First-principles data

When Rh substituting for Os in Li4OsH6 (space group R-3c) (1 in 4) is calculated with PET-OMat-S (machine-learned potential), the substitution energy is 0.08 eV.

We ran DFT-HSE06 on a (100) slab of Ba2 Cl1 In1 O3 (space group P4/nmm, tetragonal) (8.4-Å-thick slab) and found that its electron affinity (EA) is 2.69 eV.

When Al replacing Ga (Al_Ga) (4-fold site) in Au4 Ba2 Ga3 Zn1 (space group C222, orthorhombic) (site fraction 1/9) is calculated with vdW-DF-cx, the average DOS within approximately ±0.4 eV of the Fermi level is 0.528 states/eV per atom.

We ran DFT-PBEsol on LaPt4 (space group I4/mmm) and found that its ρ is 16.39 g/cm^3, its avg. NN distance r_NN is 2.630 Å, its a is 6.413 Å, its cell length c is 4.529 Å and its avg. distance from Pt to its 9 NNs is 2.838 Å.

When C2 Si1 Ta2 V1 (space group I4mm, tetragonal) is calculated with r2SCAN-L, the average DOS within approximately ±0.4 eV of the Fermi level is 0.411 states/eV per atom.

We ran r2SCAN+rVV10 on Cr2 O7 Si2 (space group C2/m, monoclinic) (remark: not the ground state) and found that its largest single-site spin moment (m_max) is 2.595 μ_B.

When Sc1 Te1 (space group P6_3/mmc, hexagonal) is calculated with AM05, the average DOS within approximately ±0.4 eV of the Fermi level is 0.683 states/eV per atom.

When Co1 Er1 Si2 (space group Cmcm, orthorhombic) is calculated with DFT-PBEsol, the ΔH_f is -0.81 eV/atom.

We ran DFT-PBEsol on Co5 Cu2 O2 Pd1 (space group I4/mmm, tetragonal) and found that its average DOS within approximately ±0.4 eV of the Fermi level is 1.148 states/eV per atom, its spin polarization P close to the Fermi level is -71.64 % and its largest single-site spin moment (m_max) is 1.282 μ_B.

We ran DFT-PBEsol on As replacing S (As_S) in Cu2 S2 Si1 Te2 Zn1 (space group C2, monoclinic) (site fraction 1/8) and found that its calculated widest band gap in the vicinity of the Fermi level is 0.395 eV and its calculated gap between the highest occupied and lowest unoccupied levels is 0.000 eV.

We ran DFT-PBEsol on a (010)-oriented slab of Ag1 Au5 Sc6 (~7 Å slab cut parallel to the {110} planes of the cubic parent structure) and found that its vacuum work function is 3.63 eV.

We ran r2SCAN+D4 on a (110) slab of Hg1 In4 Se3 (space group Pmn2_1, orthorhombic) (12.0-Å-thick slab) (remark: doubtful: it includes the strain energy of another functional's geometry) and found that its surface formation energy is 0.40 J/m2.

We ran DFT-r2SCAN on a (010) slab of As2 Mo1 (space group C2/m, monoclinic) (9.8-Å-thick slab) and found that its average DOS within approximately ±0.2 eV of the Fermi level is 0.514 states/eV per atom.

We ran DFT-PBEsol on Zn replacing Al (Zn_Al) (site 6 of 6) in Al6 As5 Ga1 P2 (space group R3m, rhombohedral) (site fraction 1/18) and found that its calculated widest band gap in the vicinity of the Fermi level is 1.019 eV and its calculated gap between the highest occupied and lowest unoccupied levels is 0.000 eV.

When a neutral Fe vacancy (V_Fe) in Ba3 Fe2 O9 Ru1 (space group P-3m1, trigonal) (supercell of 30 atoms) is calculated with DFT-r2SCAN, the average DOS within approximately ±0.4 eV of the Fermi level is 0.282 states/eV per atom, the spin polarization P close to the Fermi level is 80.81 %, the total spin moment per cell is 16 μ_B and the largest single-site spin moment (m_max) is 3.732 μ_B.

When a neutral O vacancy (V_O) in a sheet of At1 La1 O1 (supercell of 24 atoms) is calculated with optPBE-vdW, the electron affinity (EA) is 3.04 eV.

We ran PET-OMat-S (machine-learned potential) on a (11-20) slab of Fe1 H3 Na1 (space group P6_3/mmc, hexagonal) (5.0-Å-thick slab) and found that its surface formation energy is 0.33 J/m2.

We ran DFT (LDA) on a (0001) slab of beta-U2N3 (11.3-Å-thick slab) (remark: doubtful: it includes the strain energy of another functional's geometry) and found that its surface formation energy is 1.56 J/m2.

When Ga5 In3 Se4 Te4 (space group Pm, monoclinic) is calculated with r2SCAN+D4, the calculated widest band gap in the vicinity of the Fermi level is 0.910 eV and the calculated gap between the highest occupied and lowest unoccupied levels is 0.910 eV.

We ran EV93 on a (001) slab of Co3 Fe2 Pt4 (space group C2/m, monoclinic) (22.5-Å-thick slab) and found that its average DOS within approximately ±0.2 eV of the Fermi level is 0.861 states/eV per atom, its spin polarization P close to the Fermi level is -58.56 % and its largest single-site spin moment (m_max) is 2.999 μ_B.

We ran PBE0 on cubic Y2O3 and found that its calculated widest band gap in the vicinity of the Fermi level is 6.372 eV and its calculated gap between the highest occupied and lowest unoccupied levels is 6.372 eV. Experimentally, it has a band gap of 5.6 eV (approximate).

When C2 Ga1 In1 Sc4 Y2 (space group I4/mmm, tetragonal) is calculated with optB88-vdW, the ΔH_f is -0.71 eV/atom.

We ran MS-B86bl on Zn replacing Ag (Zn_Ag) in a sheet of Ag2 Br6 Tc1 (site fraction 1/8) and found that its vacuum work function is 5.66 eV.

When Sc4SnSe2S (space group Imma) is calculated with DFT-r2SCAN, the average DOS within approximately ±0.4 eV of the Fermi level is 0.444 states/eV per atom and the excess enthalpy over a mechanical mixture of Cmmm Sc4SnSe3 and Cmmm Sc4SnS3 is 18.71 meV atom⁻¹.

When a neutral In vacancy (V_In) (next to 1 Hf, 4 In and 7 Ti) in Hf1 In6 Ti5 (space group Immm, orthorhombic) (supercell of 36 atoms) is calculated with DFT-PBEsol, the average DOS within approximately ±0.4 eV of the Fermi level is 0.909 states/eV per atom.

We ran DFT-PBEsol on neutral antisite Pd on the Mg sublattice (Pd_Mg) in Cu1 Mg1 Pd1 Zr1 (space group F-43m, cubic) (supercell of 32 atoms) and found that its average DOS within approximately ±0.4 eV of the Fermi level is 0.686 states/eV per atom.

We ran DFT-r2SCAN on a (010) slab of Cd2 Hg1 S3 (space group Cmc2_1, orthorhombic) (10.8-Å-thick slab) and found that its surface formation energy is 0.34 J/m2.

We ran DFT-HSE06 on a (010) slab of Ca1 In4 Mg1 Ni2 (space group Amm2, orthorhombic) (4.2-Å-thick slab) (remark: doubtful: it includes the strain energy of another functional's geometry) and found that its surface formation energy is 0.94 J/m2.

When Ga1 Pd1 (space group P2_13, cubic) is calculated with N12 (remark: doubtful: it includes the strain energy of another functional's geometry), the ΔH_f is -0.77 eV/atom. Measurements on Ga1 Pd1 (P213) find a formation enthalpy of -143.2 kJ/mol (powder, direct synthesis calorimetry).

When Al1 La1 O3 (space group P2_1/m, monoclinic) is calculated with MACE-MPA-0+D3(BJ) (machine-learned potential), the volume is 14.0 Å³/atom. Measurements on Al1 La1 O3 (Pm-3m) find a volume of 11.11 Å³/atom (diffraction).

When K2 Pd3 Te4 (space group Fmmm, orthorhombic) is calculated with DFT-PBEsol, the bulk modulus B_0 is 19 GPa.

When Ge2 Se6 Sn1 (space group C2/c, monoclinic) is calculated with PET-MAD-S 1.6+D3(BJ) (machine-learned potential), the G_H is 13.69 GPa, the VRH-averaged elastic modulus E is 34.26 GPa, the Poisson's ratio (Voigt–Reuss–Hill average) is 0.251, the longitudinal sound speed in the polycrystalline material is 2.908 km s⁻¹, the aggregate shear-wave velocity V_S is 1.677 km s⁻¹ and the θ_D from elastic constants is 182.6 K.